Task: estimate the r2SCAN+D4 result for N3S3Cl3 in R3m.
Answer: volume 22 A^3/atom

Task: estimate the r²SCAN result for Mg4Pd5As4 in P-43m.
Answer: volume 18 A^3/atom

Task: estimate the r²SCAN result for Li2CoGe in F-43m.
Answer: volume 13 A^3/atom

Q: What does r²SCAN give for Ra3Au in P-3m1?
A: The volume is 60 A^3/atom.

Task: estimate the r²SCAN result for hexagonal barium titanium trisulfide in P63/mmc.
Answer: volume 23 A^3/atom
Experiment gives it a volume of 22.92 Å³/atom (diffraction).

Task: estimate the r²SCAN result for KBiF4 in P4/mmm.
Answer: volume 16 A^3/atom

Q: What does r²SCAN give for InGaN2 in Pna21?
A: The volume is 13 A^3/atom.

Task: estimate the r²SCAN result for ScNiGa5 in P4/mmm.
Answer: volume 16 A^3/atom

Q: What does HSE06+D3 give for CdIBr in Pmn21?
A: The volume is 31 A^3/atom.

Task: estimate the r2SCAN+rVV10 result for Tl2ThCl6 in R-3.
Answer: volume 31 A^3/atom

Q: What does HSE give for K2LuScS4 in P2/c?
A: The volume is 24 A^3/atom.

Task: estimate the r²SCAN result for Ca2AuPb in P4/mmm.
Answer: volume 26 A^3/atom

Q: What does r2SCAN+rVV10 give for ordered Sr0.5Ca0.5Ga3 in Imma?
A: The volume is 21 A^3/atom.

Q: What does r2SCAN+rVV10 give for KBeBr3 in C2/m?
A: The volume is 30 A^3/atom.

Task: estimate the r2SCAN+rVV10 result for TlLaCd3Se5 in P3m1.
Answer: volume 30 A^3/atom

Task: estimate the GGA-PBEsol result for double perovskite Ba2YSbO6.
Answer: volume 15 A^3/atom